With PBE, we obtain for Ni2GeSi (space group Pmm2) a ΔEf of -0.31 eV/atom.

With PBEsol, we obtain for AlBNP (space group P3m1) a ΔEf of -0.82 eV/atom.

Calculations on tetragonal germanium disulfide (space group I-42d, tetragonal) with SevenNet-l3i5 (machine-learned potential) yield a ΔEf of -0.32 eV/atom. As measured, GeS2 (P21/c) has a formation enthalpy of -125 kJ/mol (at 298 K, by fluorine bomb calorimetry).

Calculations on the yttrium gallium nitride YGa5N6 (space group P-3m1, trigonal) with PET-OMAD-S (machine-learned potential) yield a ΔEf of -0.38 eV/atom.

Calculations on ε-molybdenum trioxide with optB88-vdW (remark: doubtful: it includes the strain energy of another functional's geometry) yield a ΔEf of -2.18 eV/atom. Experimentally, MoO3 (orthorhombic MoO3 type, Pnma) has a formation enthalpy of -180.3 kcal/mol (298 K).

Calculations on the zirconium niobium silicide ZrNbSi2 (space group Pmmm, orthorhombic) with PET-OMAD-S (machine-learned potential) yield a ΔEf of -0.50 eV/atom.

Calculations on filled skutterudite LaFe4Sb12 with PBE yield a ΔEf of -0.23 eV/atom.

With r²SCAN, we obtain for the calcium mercury chloride CaHgCl3 (space group R3c, rhombohedral) a ΔEf of -1.69 eV/atom.

Calculations on the titanium platinum silicide TiPtSi (space group F-43m, cubic) with PET-MAD-S 1.6+D3(BJ) (machine-learned potential) yield a ΔEf of -1.04 eV/atom.

Calculations on La3Sn2N3O4 (space group Immm) with MACE-MPA-0 (machine-learned potential) yield a ΔEf of -1.78 eV/atom.

With r²SCAN+rVV10, we obtain for intermetallic CoFe (space group Fd-3m, cubic) (remark: doubtful: it includes the strain energy of another functional's geometry) a ΔEf of 0.02 eV/atom.

With r²SCAN, we obtain for YNbO4 (yttrium niobate) (space group P2/c, monoclinic) (remark: doubtful: it includes the strain energy of another functional's geometry) a ΔEf of -3.52 eV/atom.

With PBE, we obtain for the lanthanum yttrium platinum germanide LaYPt4Ge4 (space group P4mm, tetragonal) a ΔEf of -0.89 eV/atom.

With PBE+D3(BJ), we obtain for HfPtS2Se2 (space group Pm, monoclinic) a ΔEf of -0.89 eV/atom.

Calculations on the europium iridium rhodium phosphide Eu2Ir6Rh6P7 (space group P-3, trigonal) with PBE+U yield a ΔEf of -0.71 eV/atom.

With SevenNet-0+D3(BJ) (machine-learned potential), we obtain for Bi5SbTe6 (space group P3m1, trigonal) a ΔEf of -0.19 eV/atom.